Relaxed structures from a DFT study of interstitial Ni in As2Se3 (C2/m)

They can include metastable forms and reference structures, such as a clean host or a free molecule. Learned potentials proposed many of the starting structures, and made any amorphous part.

A periodic cell (As20NiSe30, charge +2, atomic moments summing to 1.7 μB), relaxed in r2SCAN+rVV10 with forces of up to 0.11 eV/Å left:
51
Lattice="-0.8078 0 9.4708 6.8407 -9.333 0.0162 6.8407 9.333 0.0162" pbc="T T T"
Se 5.048 -5.608 0.313
Se 5.046 -1.856 0.313
Se 11.834 0.016 0.313
Se 4.991 1.853 0.296
Se 4.975 5.6 0.491
As 9.419 -3.729 1.16
As 2.751 -1.904 1.265
As 9.442 0.088 1.321
As 2.597 1.781 1.305
As 9.593 3.774 1.28
Se 7.064 -7.438 2.735
Se 7.061 -0.03 2.731
Se 7.058 3.88 2.726
Se 7.058 7.321 2.729
Se 7.067 -3.733 2.859
Se 3.515 3.688 3.147
Ni 5.092 5.597 3.069
Se 3.563 -3.735 3.163
Se 10.354 -1.827 3.159
Se 3.334 0.017 3.239
Se 10.171 1.847 3.261
As 1.079 0.02 4.051
As 7.913 1.845 4.064
As 8.21 5.6 4.141
As 8.151 -5.514 4.181
As 8.149 -1.95 4.177
As 4.856 -5.608 5.386
As 4.857 -1.859 5.389
As 11.693 0.009 5.424
As 4.852 1.859 5.409
As 4.852 5.601 5.48
Se 9.391 -3.731 6.142
Se 2.622 -1.872 6.278
Se 2.608 1.886 6.341
Se 9.463 3.738 6.294
Se 9.45 -0.02 6.36
Se 5.828 -3.733 6.732
Se 5.838 3.734 6.742
Se 5.839 7.466 6.742
Se 5.813 -7.475 6.785
Se 5.811 0.007 6.789
As 3.361 -3.734 8.071
As 10.161 -1.741 8.223
As 3.389 -0.028 8.179
As 10.231 1.894 8.194
As 3.319 3.609 8.21
Se 7.826 -5.637 9.117
Se 7.827 -1.831 9.115
Se 1.013 -0.045 9.156
Se 7.857 1.909 9.171
Se 7.897 5.597 9.152

A periodic cell (As20NiSe30, charge +2, atomic moments summing to 1.6 μB), relaxed in r2SCAN+rVV10:
51
Lattice="-0.8078 0 9.4708 6.8407 -9.333 0.0162 6.8407 9.333 0.0162" pbc="T T T"
Se 4.995 -5.567 0.32
Se 11.854 0.038 0.309
Se 5.038 1.848 0.275
Se 5.053 5.638 0.259
Se 4.961 -1.884 0.366
As 9.56 -3.691 1.178
As 9.522 0.09 1.241
As 2.683 1.79 1.23
As 2.717 -1.917 1.309
As 9.496 3.757 1.342
Se 7.079 -0.04 2.724
Se 7.065 3.748 2.738
Se 7.133 -7.393 2.765
Se 7.113 -3.726 2.781
Se 6.989 7.47 2.935
Se 10.289 -1.811 3.089
Se 3.447 -3.729 3.163
Se 3.456 -0.022 3.184
Se 10.268 1.862 3.168
Se 3.563 3.709 3.308
As 8.043 -5.567 4.135
As 8.067 -1.849 4.119
As 8.034 1.846 4.053
As 1.279 0.057 4.164
As 8.098 5.552 4.165
Ni 5.231 7.3 4.603
As 4.51 5.138 5.114
As 4.88 -5.517 5.429
As 4.82 -1.881 5.435
As 4.835 1.695 5.383
As 11.684 0.193 5.543
Se 9.339 -3.761 6.309
Se 2.563 -1.851 6.272
Se 9.421 0.044 6.332
Se 2.606 1.84 6.307
Se 9.452 3.758 6.281
Se 5.818 3.656 6.563
Se 5.863 -7.291 6.839
Se 5.791 -3.694 6.823
Se 5.884 7.716 6.808
Se 5.788 -0.072 6.851
As 10.299 -1.827 8.104
As 3.344 -0.013 8.147
As 3.299 -3.764 8.158
As 10.184 1.924 8.212
As 3.39 3.698 8.169
Se 7.906 -5.627 9.097
Se 7.921 -1.892 9.109
Se 7.841 1.914 9.129
Se 0.998 0.054 9.189
Se 7.821 5.602 9.172

A periodic cell (As20NiSe30, charge +2), relaxed in r2SCAN+rVV10 with forces of up to 0.14 eV/Å left:
51
Lattice="-0.8078 0 9.4708 6.8407 -9.333 0.0162 6.8407 9.333 0.0162" pbc="T T T"
Se 5.053 -5.607 0.314
Se 5.052 -1.857 0.316
Se 11.841 0.001 0.32
Se 4.996 1.867 0.3
Se 5.013 5.605 0.653
As 9.457 -3.728 1.249
As 2.735 -1.895 1.278
As 2.618 1.803 1.33
As 9.573 3.761 1.289
As 9.466 0.061 1.35
Se 7.04 -7.454 2.706
Se 7.034 -0.007 2.691
Se 7.047 3.866 2.735
Se 7.045 7.32 2.732
Se 7.024 -3.736 2.814
Se 10.291 -1.86 3.147
Se 3.478 3.731 3.129
Ni 5.187 5.609 3.05
Se 3.547 -3.736 3.198
Se 3.345 0.052 3.261
Se 10.19 1.809 3.284
As 1.073 0.032 4.045
As 8.052 -1.932 4.139
As 7.913 1.831 4.058
As 8.082 -5.518 4.151
As 8.188 5.595 4.153
As 4.851 -5.61 5.387
As 4.853 -1.857 5.392
As 11.706 0.01 5.41
As 4.87 1.858 5.397
As 4.858 5.6 5.364
Se 9.408 -3.731 6.058
Se 2.625 -1.863 6.286
Se 9.465 3.729 6.303
Se 9.463 -0.071 6.404
Se 2.624 1.938 6.383
Se 5.875 3.762 6.645
Se 5.877 7.435 6.646
Se 5.819 -3.734 6.738
Se 5.823 -7.491 6.769
Se 5.817 0.022 6.781
As 3.368 -3.736 8.088
As 10.15 -1.73 8.225
As 3.387 -0.042 8.2
As 10.226 1.907 8.216
As 3.3 3.599 8.207
Se 7.851 -5.634 9.128
Se 7.856 -1.836 9.128
Se 1.016 -0.068 9.162
Se 7.861 1.935 9.17
Se 7.897 5.597 9.189

A periodic cell (As40NiSe60, charge +2, atomic moments summing to 1.7 μB), relaxed in r2SCAN+rVV10:
101
Lattice="-13.6814 0 -0.0324 -6.0329 9.333 -9.487 -6.0329 -9.333 -9.487" pbc="T T T"
Se -13.878 0.011 -18.659
As -16.222 -0.008 -17.68
Se -18.68 -0.001 -16.272
Se -11.851 1.837 -16.261
Se -11.864 -1.867 -16.25
Se -15.452 -1.875 -15.81
Se -22.294 0.005 -15.849
Se -15.437 1.859 -15.81
As -10.847 3.715 -14.953
As -10.856 -3.731 -14.89
As -17.695 -1.867 -14.902
As -10.856 -0.016 -14.883
As -17.668 1.849 -14.892
As -14.115 -3.737 -13.615
As -14.116 0.017 -13.599
As -20.925 1.881 -13.607
As -14.088 3.733 -13.589
As -20.935 -1.85 -13.538
Se -9.496 -5.614 -12.674
Se -16.339 -3.732 -12.689
Se -9.504 -1.852 -12.666
Se -16.346 0.007 -12.681
Se -16.331 3.741 -12.681
Se -9.488 1.86 -12.642
Se -9.481 5.602 -12.643
Se -13.157 -5.608 -12.186
Se -13.16 -1.864 -12.189
Se -19.931 0.028 -12.23
Se -13.102 1.867 -12.22
Se -19.918 3.733 -12.241
Se -13.095 5.599 -12.213
Se -19.919 -3.733 -12.116
As -15.552 -5.592 -10.857
As -15.555 -1.876 -10.861
As -8.728 -7.535 -10.82
As -8.869 -3.74 -10.84
As -8.725 0.057 -10.818
As -15.561 1.875 -10.811
As -8.714 3.756 -10.78
As -15.551 5.599 -10.824
As -8.714 7.436 -10.777
Se -17.905 5.599 -9.852
Se -11.051 -7.468 -9.803
Se -17.952 -5.554 -9.8
Se -11.114 -3.74 -9.776
Se -17.954 -1.916 -9.798
Se -11.051 -0.007 -9.805
Se -17.904 1.855 -9.833
Se -11.055 3.731 -9.82
Se -11.055 7.462 -9.818
Ni -6.034 -3.736 -9.479
Se -14.699 -7.459 -9.2
Se -7.796 -5.552 -9.206
Se -14.635 -3.727 -9.229
Se -7.797 -1.914 -9.203
Se -14.699 0.001 -9.202
Se -7.846 1.858 -9.171
Se -14.695 3.737 -9.186
Se -7.845 5.6 -9.152
Se -14.695 7.468 -9.184
As -17.025 -7.524 -8.187
As -16.879 -3.727 -8.165
As -17.022 0.067 -8.186
As -10.19 1.876 -8.196
As -17.036 3.763 -8.227
As -10.198 5.601 -8.181
As -17.035 7.444 -8.224
As -10.194 -5.59 -8.144
As -10.196 -1.876 -8.148
Se -5.832 -3.734 -6.888
Se -12.591 -5.603 -6.815
Se -12.594 -1.859 -6.818
Se -5.822 0.035 -6.78
Se -12.651 1.871 -6.787
Se -5.832 3.737 -6.766
Se -12.655 5.601 -6.792
Se -16.261 1.86 -6.365
Se -16.268 5.597 -6.361
Se -16.245 -5.616 -6.338
Se -9.412 -3.735 -6.315
Se -16.254 -1.852 -6.33
Se -9.406 0.001 -6.326
Se -9.42 3.733 -6.326
As -4.826 -1.839 -5.467
As -11.636 -3.73 -5.39
As -11.638 0.023 -5.41
As -4.824 1.89 -5.402
As -11.661 3.737 -5.418
As -14.894 -3.736 -4.114
As -8.056 -1.871 -4.1
As -14.892 -0.024 -4.115
As -8.079 1.843 -4.107
As -14.891 3.706 -4.05
Se -10.297 -1.866 -3.192
Se -3.457 0.007 -3.152
Se -10.311 1.865 -3.191
Se -13.885 -1.87 -2.751
Se -7.066 -0.005 -2.731
Se -13.895 1.832 -2.737
As -9.527 -0.01 -1.321
Se -11.87 0.008 -0.346

A periodic cell (As20NiSe30, charge +4), relaxed in r2SCAN+rVV10:
51
Lattice="-0.8078 0 9.4708 6.8407 -9.333 0.0162 6.8407 9.333 0.0162" pbc="T T T"
Ni 6.841 -3.734 0.028
Se 5.129 -5.466 0.229
Se 5.129 -2.005 0.229
Se 11.864 0.042 0.314
Se 5.027 1.828 0.302
Se 5.081 5.6 0.301
As 2.692 -1.938 1.313
As 2.68 1.77 1.337
As 9.536 3.806 1.334
As 9.64 -3.734 1.407
As 9.521 0.097 1.354
Se 7.025 -3.735 2.508
Se 7.054 -7.517 2.641
Se 7.052 0.049 2.638
Se 7.165 3.744 2.608
Se 7.169 7.457 2.606
Se 3.445 -3.73 3.145
Se 3.425 0.054 3.129
Se 10.266 1.812 3.146
Se 10.21 -1.866 3.316
Se 3.371 3.728 3.294
As 7.95 -5.639 3.97
As 7.947 -1.829 3.971
As 1.174 -0.01 4.019
As 8.012 1.875 4.032
As 8.07 5.599 4.083
As 4.795 5.601 5.416
As 4.931 -5.636 5.538
As 4.927 -1.83 5.539
As 11.702 -0.004 5.486
As 4.86 1.873 5.468
Se 2.665 -1.867 6.202
Se 9.508 3.737 6.209
Se 9.424 -3.737 6.36
Se 9.45 0.062 6.378
Se 2.609 1.804 6.361
Se 5.827 -7.515 6.867
Se 5.824 0.049 6.866
Se 5.704 3.743 6.895
Se 5.705 7.457 6.892
Se 5.846 -3.732 7.008
As 3.237 -3.734 8.095
As 10.181 -1.938 8.185
As 3.355 0.098 8.155
As 10.195 1.77 8.169
As 3.344 3.801 8.171
Se 1.01 0.043 9.186
Se 7.853 1.821 9.204
Se 7.795 5.598 9.197
Se 7.747 -5.463 9.281
Se 7.747 -2.002 9.282

A periodic cell (As20NiSe30, charge +3, atomic moments summing to 1 μB), relaxed in r2SCAN+rVV10:
51
Lattice="-0.8078 0 9.4708 6.8407 -9.333 0.0162 6.8407 9.333 0.0162" pbc="T T T"
Ni 6.84 -3.734 0.034
Se 5.093 -5.499 0.227
Se 5.095 -1.971 0.227
Se 11.859 0.046 0.321
Se 5.019 1.825 0.309
Se 5.068 5.6 0.319
As 2.685 -1.931 1.31
As 9.529 3.798 1.328
As 9.632 -3.733 1.426
As 9.536 0.098 1.374
As 2.694 1.768 1.355
Se 7.029 -3.734 2.603
Se 7.119 3.751 2.644
Se 7.121 7.449 2.64
Se 7.057 -7.513 2.652
Se 7.056 0.046 2.652
Se 3.441 -3.73 3.14
Se 3.42 0.022 3.152
Se 10.26 1.846 3.173
Se 10.231 -1.854 3.317
Se 3.389 3.714 3.295
As 7.961 -5.641 4.007
As 7.961 -1.827 4.006
As 1.165 -0.021 4.021
As 8.004 1.887 4.039
As 8.062 5.599 4.085
As 4.801 5.599 5.413
As 4.919 -5.636 5.501
As 4.917 -1.828 5.504
As 11.71 -0.018 5.479
As 4.868 1.885 5.464
Se 2.648 -1.851 6.197
Se 9.49 3.722 6.208
Se 2.613 1.839 6.337
Se 9.428 -3.735 6.366
Se 9.454 0.024 6.351
Se 5.822 -7.512 6.851
Se 5.844 -3.733 6.915
Se 5.821 0.047 6.852
Se 5.747 3.751 6.863
Se 5.75 7.448 6.857
As 3.248 -3.734 8.077
As 3.341 0.1 8.133
As 10.182 1.766 8.147
As 10.191 -1.928 8.191
As 3.351 3.795 8.176
Se 1.017 0.044 9.178
Se 7.861 1.818 9.199
Se 7.809 5.598 9.182
Se 7.779 -5.494 9.284
Se 7.783 -1.968 9.285

A periodic cell (As20NiSe30, charge +1, atomic moments summing to 0.9 μB), relaxed in r2SCAN+rVV10 with forces of up to 0.14 eV/Å left:
51
Lattice="-0.8078 0 9.4708 6.8407 -9.333 0.0162 6.8407 9.333 0.0162" pbc="T T T"
Se 5.036 -5.602 0.31
Se 5.041 -1.863 0.308
Se 11.839 0.011 0.33
Se 4.998 1.857 0.313
Se 5.002 5.603 0.522
As 9.48 -3.731 1.246
As 2.733 -1.886 1.269
As 9.481 0.035 1.347
As 2.637 1.83 1.329
As 9.566 3.754 1.281
Se 7.041 -7.441 2.715
Se 7.036 -0.023 2.703
Se 7.032 3.85 2.717
Se 7.038 7.354 2.715
Se 7.027 -3.736 2.812
Ni 5.236 5.61 3.035
Se 3.527 -3.736 3.188
Se 10.291 -1.857 3.166
Se 3.351 0.027 3.241
Se 3.463 3.722 3.154
Se 10.188 1.835 3.262
As 1.088 0.015 4.037
As 7.923 1.847 4.047
As 8.065 -5.548 4.139
As 8.047 -1.914 4.13
As 8.16 5.598 4.126
As 4.845 -5.611 5.39
As 4.847 -1.856 5.394
As 11.705 0.008 5.433
As 4.869 1.861 5.418
As 4.893 5.602 5.435
Se 9.453 -3.731 6.156
Se 2.611 -1.866 6.278
Se 2.626 1.903 6.345
Se 9.451 3.731 6.294
Se 9.463 -0.036 6.364
Se 5.815 -3.734 6.738
Se 5.868 3.734 6.737
Se 5.868 7.468 6.739
Se 5.822 -7.472 6.78
Se 5.821 0.003 6.787
As 3.351 -3.736 8.09
As 10.171 -1.767 8.211
As 3.372 -0.022 8.189
As 10.21 1.885 8.204
As 3.327 3.634 8.195
Se 7.857 -5.624 9.128
Se 7.857 -1.846 9.129
Se 1.018 -0.042 9.16
Se 7.86 1.906 9.17
Se 7.881 5.598 9.164

A periodic cell (As40NiSe60, charge +2, atomic moments summing to 1.7 μB), relaxed in r2SCAN+rVV10:
101
Lattice="-13.6814 0 -0.0324 -6.0329 9.333 -9.487 -6.0329 -9.333 -9.487" pbc="T T T"
Se -13.906 -0.013 -18.639
As -16.267 0.009 -17.655
Se -11.857 -1.864 -16.254
Se -18.718 -0.008 -16.251
Se -11.84 1.899 -16.207
Se -15.465 -1.875 -15.812
Se -22.297 0.002 -15.845
Se -15.524 1.85 -15.761
As -10.873 -3.743 -14.887
As -17.696 -1.892 -14.876
As -10.854 0.009 -14.877
As -17.758 1.839 -14.859
As -10.814 3.77 -14.821
As -14.116 -3.746 -13.633
As -20.936 -1.877 -13.618
As -14.092 -0.009 -13.606
As -20.96 1.851 -13.627
As -14.092 3.722 -13.608
Se -9.494 -5.603 -12.661
Se -16.343 -3.746 -12.704
Se -9.496 -1.888 -12.662
Se -9.503 1.847 -12.656
Se -16.334 3.711 -12.689
Se -9.484 5.589 -12.714
Se -16.333 -0.051 -12.635
Se -13.103 -5.617 -12.252
Se -19.937 -3.747 -12.253
Se -13.103 -1.875 -12.25
Se -19.95 -0.016 -12.246
Se -13.1 1.845 -12.222
Se -19.89 3.696 -12.236
Se -13.098 5.587 -12.233
As -8.732 -7.496 -10.809
As -15.559 -5.677 -10.844
As -8.714 -3.749 -10.846
As -15.559 -1.82 -10.844
As -8.73 -0.001 -10.811
As -15.534 1.888 -10.803
As -15.566 5.583 -10.823
As -8.736 3.701 -10.745
As -8.735 7.469 -10.739
Se -17.923 -5.62 -9.908
Se -17.922 -1.872 -9.91
Se -11.069 -7.46 -9.82
Se -11.057 -3.746 -9.846
Se -11.071 -0.032 -9.821
Se -17.915 1.859 -9.849
Se -11.066 3.717 -9.821
Se -17.915 5.589 -9.835
Se -11.066 7.459 -9.819
Se -14.696 -7.501 -9.2
Se -7.859 -5.621 -9.161
Se -7.859 -1.866 -9.161
Se -14.698 0.009 -9.196
Se -7.872 1.857 -9.155
Se -14.695 3.735 -9.184
Se -14.697 7.443 -9.185
Se -7.871 5.588 -9.136
Se -14.723 -3.745 -9.031
As -17.15 -3.739 -8.379
As -17.055 -7.533 -8.256
As -17.054 0.053 -8.253
As -10.162 -5.583 -8.237
As -10.162 -1.895 -8.239
As -10.233 1.842 -8.172
As -17.052 3.744 -8.2
As -10.21 5.592 -8.163
As -17.052 7.44 -8.198
Se -12.683 1.853 -6.764
Se -5.822 3.709 -6.766
Se -12.675 5.59 -6.757
Se -12.693 -5.493 -6.726
Se -5.84 -3.744 -6.679
Se -12.694 -1.996 -6.724
Se -5.809 -0.05 -6.716
Se -16.215 -5.651 -6.352
Ni -14.655 -3.743 -6.411
Se -16.216 -1.836 -6.356
Se -16.266 1.841 -6.361
Se -16.277 5.588 -6.357
Se -9.34 -3.745 -6.326
Se -9.492 -0.006 -6.276
Se -9.431 3.719 -6.326
As -11.724 0.006 -5.369
As -4.821 1.838 -5.386
As -11.662 3.738 -5.389
As -11.52 -3.743 -5.322
As -4.783 -1.924 -5.337
As -8.061 -1.883 -4.122
As -14.926 -0.009 -4.134
As -8.059 1.849 -4.12
As -14.9 3.715 -4.129
As -14.847 -3.747 -3.986
Se -10.303 -1.871 -3.204
Se -3.47 -0.005 -3.168
Se -10.301 1.893 -3.153
Se -13.913 1.857 -2.757
Se -13.858 -1.855 -2.748
Se -7.07 -0.006 -2.736
As -9.5 -0.05 -1.317
Se -11.883 -0.014 -0.36

A periodic cell (As20NiSe30, charge +2, atomic moments summing to 1.7 μB), relaxed in r2SCAN+rVV10 with forces of up to 0.12 eV/Å left:
51
Lattice="-0.8078 0 9.4708 6.8407 -9.333 0.0162 6.8407 9.333 0.0162" pbc="T T T"
Se 11.876 -0.052 0.301
Se 5.028 1.914 0.265
Se 4.984 5.595 0.251
Se 5.184 -1.778 0.394
Se 5.14 -5.748 0.575
As 2.66 1.887 1.248
As 9.511 -3.747 1.3
As 2.813 -1.84 1.3
As 9.489 -0.046 1.292
As 9.591 3.659 1.358
Se 7.043 -7.467 2.639
Se 7.019 -0.02 2.596
Se 6.986 3.756 2.591
Se 7.037 7.461 2.57
Se 7.046 -3.734 2.685
Se 3.4 -0.042 3.131
Se 3.386 -3.736 3.184
Se 10.25 -1.829 3.229
Se 10.16 1.924 3.199
Se 3.423 3.73 3.173
As 1.117 -0.019 3.931
As 8.025 -5.607 4.038
As 7.997 -1.861 4.028
As 7.862 1.877 3.953
As 7.939 5.611 3.954
As 4.857 -1.821 5.347
As 4.803 5.624 5.347
As 4.894 -5.593 5.387
As 11.718 0.011 5.421
As 4.84 1.903 5.373
Se 2.54 -1.822 6.214
Se 2.611 1.825 6.24
Se 9.389 3.684 6.207
Se 9.411 -3.711 6.26
Se 9.487 0.09 6.307
Se 5.862 -7.41 6.745
Se 5.87 -3.674 6.713
Se 5.839 -0.005 6.697
Se 5.76 3.759 6.744
Se 5.797 7.47 6.742
As 2.732 -3.754 7.705
As 10.178 -1.891 8.142
As 3.315 3.761 8.08
As 3.45 0.067 8.217
As 10.263 1.768 8.262
Ni 4.731 -3.865 8.787
Se 1.092 0.011 9.148
Se 7.687 5.602 9.071
Se 7.818 -5.561 9.167
Se 7.837 -1.871 9.157
Se 7.913 1.841 9.17

A periodic cell (As40NiSe60, charge +3, atomic moments summing to 1 μB), relaxed in r2SCAN+rVV10:
101
Lattice="-13.6814 0 -0.0324 -6.0329 9.333 -9.487 -6.0329 -9.333 -9.487" pbc="T T T"
Se -13.899 0.003 -18.645
As -16.24 -0.026 -17.698
Se -11.847 -1.858 -16.274
Se -18.708 0.005 -16.263
Se -11.836 1.876 -16.262
Se -15.473 -1.867 -15.836
Se -22.3 -0.011 -15.825
Se -15.463 1.869 -15.841
As -10.861 -3.724 -14.889
As -17.704 -1.858 -14.897
As -10.862 0.004 -14.888
As -17.703 1.856 -14.899
As -10.829 3.722 -14.873
As -20.967 -1.874 -13.621
As -20.962 1.879 -13.607
As -14.082 3.744 -13.58
As -14.086 -3.764 -13.512
As -14.098 0.012 -13.513
Se -16.336 -3.751 -12.678
Se -9.507 -1.863 -12.655
Se -16.343 0.027 -12.669
Se -9.508 1.879 -12.651
Se -9.488 5.611 -12.653
Se -9.505 -5.603 -12.649
Se -16.321 3.727 -12.635
Se -13.091 -5.638 -12.198
Se -20.013 -3.748 -12.18
Se -20.013 -0.005 -12.186
Se -13.095 1.884 -12.203
Se -19.953 3.725 -12.218
Se -13.078 5.595 -12.215
Se -13.083 -1.872 -12.084
As -8.719 -7.47 -10.779
As -15.564 -5.673 -10.831
As -8.706 -3.718 -10.832
As -15.705 -1.872 -10.847
As -8.707 -0.011 -10.836
As -15.561 1.933 -10.825
As -8.722 3.737 -10.78
As -15.545 5.627 -10.78
As -8.714 7.465 -10.798
Se -11.067 -7.46 -9.816
Se -17.892 -5.605 -9.82
Se -11.118 -3.682 -9.775
Se -17.956 -1.874 -9.789
Se -11.115 -0.051 -9.772
Se -17.893 1.862 -9.82
Se -11.067 3.721 -9.81
Se -17.888 5.598 -9.834
Se -11.073 7.465 -9.838
Ni -12.878 -1.865 -9.481
Se -14.687 -7.455 -9.181
Se -7.86 -5.593 -9.173
Se -14.638 -3.681 -9.214
Se -7.797 -1.859 -9.203
Se -14.636 -0.05 -9.211
Se -7.861 1.871 -9.173
Se -14.687 3.728 -9.175
Se -7.867 5.605 -9.16
Se -14.681 7.468 -9.154
As -17.033 -7.469 -8.212
As -10.192 -5.664 -8.166
As -17.044 -3.72 -8.157
As -17.046 -0.016 -8.161
As -10.189 1.939 -8.159
As -17.036 3.737 -8.213
As -10.21 5.633 -8.212
As -17.041 7.468 -8.195
As -10.046 -1.86 -8.147
Se -12.669 -1.86 -6.901
Se -12.657 -5.616 -6.786
Se -5.746 -3.727 -6.803
Se -5.747 0.014 -6.81
Se -12.661 1.905 -6.79
Se -5.808 3.744 -6.777
Se -12.677 5.616 -6.777
Se -9.428 3.73 -6.352
Se -16.248 -5.612 -6.34
Se -9.411 -3.762 -6.319
Se -16.254 -1.87 -6.336
Se -9.417 0.02 -6.308
Se -16.251 1.87 -6.342
Se -16.268 5.597 -6.34
As -11.654 -3.747 -5.472
As -11.666 0.033 -5.473
As -4.796 -1.859 -5.37
As -4.8 1.893 -5.39
As -11.671 3.765 -5.413
As -14.894 -3.736 -4.104
As -8.05 -1.875 -4.096
As -14.896 -0.009 -4.103
As -8.048 1.837 -4.092
As -14.925 3.706 -4.116
Se -10.279 -1.865 -3.155
Se -3.455 0.003 -3.163
Se -10.29 1.875 -3.15
Se -13.908 -1.875 -2.718
Se -7.043 -0.016 -2.727
Se -13.915 1.856 -2.73
As -9.511 -0.033 -1.292
Se -11.855 -0.005 -0.345

A periodic cell (As20NiSe30, charge +4), relaxed in HSE06:
51
Lattice="-0.8078 0 9.4708 6.8407 -9.333 0.0162 6.8407 9.333 0.0162" pbc="T T T"
Se 5.01 -5.635 0.346
Se 5.003 -1.835 0.343
Se 11.879 0.022 0.286
Se 5.034 1.837 0.274
Se 4.93 5.598 0.639
As 9.352 -3.732 1.103
As 2.741 -1.961 1.264
As 9.586 3.817 1.286
As 9.309 0.178 1.419
As 2.441 1.683 1.401
Se 7.038 -7.571 2.559
Se 7.058 0.091 2.569
Se 7.054 3.971 2.709
Se 7.039 7.211 2.724
Se 7.125 -3.72 3.017
Ni 5.116 5.601 3.039
Se 3.572 -3.734 3.086
Se 10.461 -1.873 3.065
Se 3.621 3.754 3.06
Se 3.156 0.014 3.316
Se 10.019 1.854 3.331
As 0.872 0 4.005
As 7.733 1.872 4.021
As 8.266 5.593 4.172
As 8.364 -5.374 4.287
As 8.349 -2.045 4.263
As 4.9 -5.605 5.421
As 4.892 -1.865 5.419
As 11.691 0.027 5.422
As 4.847 1.837 5.399
As 4.902 5.599 5.376
Se 9.336 -3.72 5.957
Se 2.651 -1.893 6.27
Se 9.499 3.749 6.286
Se 9.486 -0.103 6.406
Se 2.643 1.973 6.387
Se 5.879 3.775 6.591
Se 5.88 7.416 6.596
Se 5.809 -7.481 6.79
Se 5.822 -3.731 6.772
Se 5.808 0.012 6.781
As 3.31 -3.734 7.978
As 10.148 -1.642 8.286
As 3.432 -0.006 8.284
As 10.277 1.875 8.299
As 3.306 3.504 8.274
Se 7.855 -5.653 9.118
Se 7.858 -1.803 9.124
Se 1.045 -0.023 9.184
Se 7.886 1.888 9.208
Se 7.896 5.59 9.158

A periodic cell (As20NiSe30, charge +4), relaxed in HSE06:
51
Lattice="-0.8078 0 9.4708 6.8407 -9.333 0.0162 6.8407 9.333 0.0162" pbc="T T T"
Se 11.877 0.012 0.234
Se 5.03 1.851 0.231
Se 5.069 -5.646 0.297
Se 5.064 -1.825 0.303
Se 4.924 5.599 0.486
As 9.409 -3.732 1.206
As 2.792 -1.914 1.243
As 9.637 3.775 1.258
As 9.339 0.154 1.383
As 2.46 1.703 1.381
Se 7.096 -7.56 2.601
Se 7.122 0.062 2.613
Se 7.102 3.9 2.658
Se 7.097 7.28 2.655
Se 7.114 -3.717 2.961
Ni 5.108 5.595 2.994
Se 3.558 -3.731 3.075
Se 10.362 -1.798 3.117
Se 3.513 3.669 3.104
Se 3.234 -0.049 3.304
Se 10.094 1.917 3.311
As 0.955 -0.046 4.006
As 7.821 1.906 4.027
As 8.227 5.595 4.082
As 8.247 -1.99 4.241
As 8.277 -5.403 4.29
As 4.922 -5.602 5.432
As 4.926 -1.861 5.436
As 11.66 0.008 5.433
As 4.819 1.858 5.424
As 4.848 5.594 5.419
Se 9.322 -3.725 6.006
Se 2.688 -1.919 6.273
Se 9.525 3.782 6.291
Se 9.449 -0.024 6.388
Se 2.608 1.893 6.379
Se 5.798 3.78 6.692
Se 5.795 7.412 6.685
Se 5.779 -7.489 6.819
Se 5.847 -3.734 6.798
Se 5.78 0.025 6.827
As 3.369 -3.732 8.038
As 3.413 -0.003 8.235
As 10.255 1.873 8.24
As 10.112 -1.664 8.261
As 3.274 3.527 8.255
Se 7.825 -5.688 9.226
Se 7.826 -1.784 9.219
Se 1.02 -0.056 9.168
Se 7.866 1.922 9.187
Se 7.937 5.6 9.173

A periodic cell (As20NiSe30, charge +3, net moment 1 μB), relaxed in HSE06 with forces of up to 0.11 eV/Å left:
51
Lattice="-0.8078 0 9.4708 6.8407 -9.333 0.0162 6.8407 9.333 0.0162" pbc="T T T"
Se 5.051 -5.599 0.282
Se 5.046 -1.862 0.285
Se 11.833 0.03 0.288
Se 4.991 1.835 0.271
Se 4.947 5.601 0.513
As 9.425 -3.728 1.154
As 2.775 -1.916 1.263
As 9.439 0.121 1.334
As 2.581 1.748 1.33
As 9.62 3.785 1.275
Se 7.105 -7.464 2.717
Se 7.099 -0.007 2.711
Se 7.101 3.87 2.709
Se 7.099 7.318 2.71
Se 7.074 -3.729 2.881
Ni 5.088 5.6 3.04
Se 10.332 -1.815 3.143
Se 3.496 3.684 3.132
Se 3.562 -3.735 3.165
Se 3.311 0.016 3.244
Se 10.155 1.841 3.257
As 1.055 0.004 4.041
As 7.899 1.86 4.054
As 8.22 5.597 4.124
As 8.179 -5.477 4.19
As 8.158 -1.957 4.164
As 4.869 -5.601 5.398
As 4.864 -1.866 5.399
As 11.677 0.004 5.426
As 4.835 1.863 5.414
As 4.833 5.597 5.485
Se 9.376 -3.733 6.105
Se 2.643 -1.881 6.276
Se 9.488 3.743 6.291
Se 9.459 -0.041 6.391
Se 2.615 1.911 6.375
Se 5.808 -3.733 6.744
Se 5.819 3.75 6.71
Se 5.818 7.446 6.708
Se 5.777 -7.485 6.782
Se 5.769 0.015 6.79
As 3.352 -3.732 8.06
As 10.135 -1.695 8.233
As 3.389 -0.042 8.202
As 10.233 1.912 8.211
As 3.289 3.56 8.225
Se 7.842 -5.643 9.144
Se 7.846 -1.829 9.136
Se 1.021 -0.077 9.2
Se 7.869 1.942 9.207
Se 7.921 5.597 9.179
